Simulation summary

1. HfRhNiZn (space group I-4m2): OFR2 volume 14.2 Å³ per atom
2. monoclinic Si2CGe (space group Cm, No. 8), (001) plane strained biaxially by +1.5%: PBEsol volume 15.3 Å³ per atom
3. orthorhombic CoPt2Ni3 (space group Pmmm, No. 47), 4 GPa: PBEsol volume 11.9 Å³ per atom
4. rhombohedral HfTa3C3Si (space group R3m, No. 160): PBEsol volume 12.7 Å³ per atom
5. tetragonal NbMoAl6 (space group P4/mmm, No. 123), uniaxially strained by -3% along [001]: SevenNet-0 (machine-learned potential) volume 15.5 Å³ per atom
6. monoclinic PdTa2Te5Se (space group Cm, No. 8): rVV10 volume 27.8 Å³ per atom
7. 1T-TaS2 (space group P-3m1): BEEF-vdW volume 21.1 Å³ per atom [expt.: TaS2 (Fmm2): volume 35.06 Å³/atom (diffraction)]
8. cubic PbF4 (space group I-43m, No. 217), 2 GPa: HSE06+D3(BJ) volume 13.2 Å³ per atom [expt.: PbF4 (I4/mmm) at ambient pressure: volume 14.48 Å³/atom (diffraction)]
9. tetragonal Sr2Au3AlGe4 (space group P-4m2, No. 115), uniaxially strained by -0.8% along [001]: r2SCAN volume 21.2 Å³ per atom
10. hexagonal NpPd3 (space group P6_3/mmc, No. 194): MACE-MPA-0 (machine-learned potential) volume 17.9 Å³ per atom [expt.: NpPd3 (Pm-3m): volume 16.84 Å³/atom (diffraction)]
11. MgY2Ni4Si3 (space group P-4m2), +1% biaxial strain in the (110) plane: SevenNet-l3i5 (machine-learned potential) volume 15.7 Å³ per atom
12. C26H10F2N4S2 (space group P-1), at 2 GPa: r2SCAN+D3(BJ) (remark: doubtful: the cell isn't fully relaxed) volume 9.9 Å³ per atom [expt.: C26H10F2N4S2 (P-1) at ambient pressure: volume 11.63 Å³/atom (298 K, diffraction)]
13. tetragonal YNbGe (space group I4/mmm, No. 139): r2SCAN volume 21.1 Å³ per atom
14. CH3N3O2S (space group P-1): PET-OMAD-S+D3(BJ) (machine-learned potential) volume 11.0 Å³ per atom [expt.: volume 11.45 Å³/atom (120 K, diffraction)]
15. orthorhombic Cd2SnSiAs4 (space group Fmm2, No. 42): PET-OMAD-S (machine-learned potential) volume 25.8 Å³ per atom
16. TlBiSTe (space group R3m): PBEsol volume 29.8 Å³ per atom